Computed values

formula  space group  functional  volume per atom [Å³/atom]  experiment
K2NiO3  #74  r²SCAN+U  14.1  -
Cr4Ge2O9  #12  r²SCAN+U  11.7  -
palladium phosphide sulfide (PdPS)  #15  PBE  20.6  -
Ti4InC3  #194  r2SCAN  12.6  -
Ta3Mo5B7  #25  PBE  11.3  -
Ba2AcBiO6  I4/m  HSE06  17.5  -
Ag2NiCoF6  #14  PBE  12.9  -
CdIr3Sb3S5  #146  r²SCAN+rVV10  19.1  -
ScHfW2B6  #38  r2SCAN  10.0  -
CeCo3Si2  #191  PBE  14.0  -
ZnBe2MoN4  #121  r²SCANh  9.8  -
CoInF3  #221  r²SCAN+U  14.1  -
MnFeSiO4  #46  r²SCAN+U  10.5  -
Fe3Co4Ga  P4/mmm  r2SCAN  11.5  -
cobalt manganite (CoMn2O4)  #70  r²SCAN+U  10.9  -
germanium telluride (GeTe)  #215  r²SCAN+D4  26.2  GeTe (Fm-3m): volume = 26.81 Å³/atom (diffraction)